Crystal; Space group; Case; Functional; Remark; Result; experiment
YScS2; R-3m, rhombohedral; -; r2SCAN with the coupling to phonons; -; electronic specific heat coefficient γ calculated with r2SCAN 8.16 mJ/(mol K²); -
Ag3SiS4; I-42m, tetragonal; -; r2SCAN; -; "phonon-limited resistivity at 300 K along the most conductive direction (r2SCAN) 185.93 uOhm cm; resistivity ratio of the least conductive to the most conductive direction at the r2SCAN level 1.79; ρ_ph(77 K) from Ziman's formula with r2SCAN 43.34 uOhm cm; temperature coefficient of the phonon-limited resistivity at 300 K in r2SCAN 0.360 % per K; r2SCAN Drude scattering time τ at 300 K 5.2 fs; r2SCAN plasma frequency 2.07 eV"; -
quadruple perovskite SrCu3Sn4O12; -; -; r2SCAN+U with the gap of HSE06, with independent particles; -; "k (film, λ = 365 nm) 0.00; n (film, λ = 365 nm) 2.28"; -
ErVO4 (erbium vanadate); I4_1/a, tetragonal; -; r2SCAN; -; electronic contribution to the dielectric constant from r2SCAN 4.67; -
LaPt8As2; C2/m, monoclinic; -; r2SCAN with the coupling to phonons; -; electronic specific heat coefficient γ calculated with r2SCAN 15.32 mJ/(mol K²); -
La2ZnSb4; P-4m2; -; r2SCAN; -; magnetic moment 0.00 μB per atom; -
ZnTiV(PO4)3; R3c; -; r2SCAN+U; -; calculated band gap 1.32 eV; -
Er2Ir3Sn5; Cmc2_1, orthorhombic; -; r2SCAN; -; "shear modulus 50 GPa; Young's modulus of elasticity 132 GPa"; -
Cu2ZnSiTeS3; P1, triclinic; -; HSE06; -; calculated smallest valence-to-conduction band separation at the same k-point 2.32 eV; -
Y3Ti2N4; P-3m1, trigonal; -; rev-vdW-DF2; -; ΔH_f -1.57 eV atom⁻¹; -
Ti2AsTe2; R-3m, rhombohedral; -; r2SCAN; -; average volume per atom 23.9 Å³/atom; -
AgPd2Se3; P-3m1; -; r2SCAN; -; "cutoff MFP giving half of the total lattice thermal conductivity at 300 K by the BTE with the r2SCAN meta-GGA 9.2 nm; four-phonon (4ph) share of scattering among the phonons responsible for heat transport at 300 K from the Peierls–Boltzmann equation in r2SCAN 17.4 %"; -
zircon-type yttrium chromate(V); -; -; r2SCAN; -; magnetic moment 0.17 μB per atom; -
MnAu4; I4/m; -; r2SCAN; -; "shear modulus 32 GPa; Young's modulus of elasticity 90 GPa"; -
Y2Ge; P-62m, hexagonal; (11-20) face; r2SCAN; -; surface formation energy 1.15 J/m²; -
NdRu2B2; Fddd, orthorhombic; -; linear response in r2SCAN; -; λ_ep 0.48; -
Mn5PdS8; F-43m, cubic; -; r2SCANh; -; average volume per atom 18.6 Å³/atom; -
NbOsB; Pbam, orthorhombic; (1 1 0) face; r2SCAN; -; surface formation energy 3.28 J/m²; -
Sc3ZrN3; C2/m, monoclinic; -; r2SCAN; -; average volume per atom 13.4 Å³/atom; -
TiCu5; F-43m, cubic; -; r2SCAN with the coupling to phonons; -; Sommerfeld coefficient γ (r2SCAN, SOC-corrected where applicable) 23.35 mJ/(mol K²); -
Ca6Sn2NF; Fm-3m; (110) surface; r2SCAN; -; surface formation energy 0.91 J/m²; -
rock-salt zirconium mononitride; Fm-3m, cubic; -; linear response in r2SCAN; -; λ_ep (r2SCAN) 0.84; electron–phonon coupling constant = 0.67
beta-molybdenum monoboride; -; (1 1 1) face; r2SCAN; -; surface formation energy 2.63 J/m²; -
Ba2HfO4; I4/mmm, tetragonal; -; PBE0; -; ΔH_f -3.25 eV atom⁻¹; -
NaCl-type lanthanum monoxide; -; -; r2SCAN with the coupling to phonons; -; Sommerfeld coefficient γ (r2SCAN, SOC-corrected where applicable) 5.20 mJ/(mol K²); -
Zr3SnO; Cmcm, orthorhombic; -; r2SCAN; -; ΔH_f -1.42 eV atom⁻¹; -
Sc3InS6; C2/c, monoclinic; -; HSE06; -; average volume per atom 21.9 Å³/atom; -
La2CuSb4; P-4m2, tetragonal; isolated Al impurity; r2SCAN+rVV10; -; "solution energy of Al on the Cu site -0.30 eV; Cu-site substitutional solution enthalpy of Al at solute saturation 0.08 eV; relaxation volume of Al on the Cu site 8.4 Å3"; -
NdMo6Te8; R-3, rhombohedral; compare: mixture; PBEsol; 4f levels left out; GGA-PBEsol bandgap E_g 0.00 eV; -
Sr2Rh12Sn7; P-6, hexagonal; -; r2SCAN; -; average volume per atom 18.6 Å³/atom; -
SrTl2; P6_3/mmc, hexagonal; -; optB86b-vdW; -; average volume per atom 31.3 Å³/atom; volume = 30.53 Å³/atom (diffraction)
Li2PbSiS4; I-42m, tetragonal; -; HSE06; -; calculated band gap 3.05 eV; band gap = 2.51 eV (tetragonal)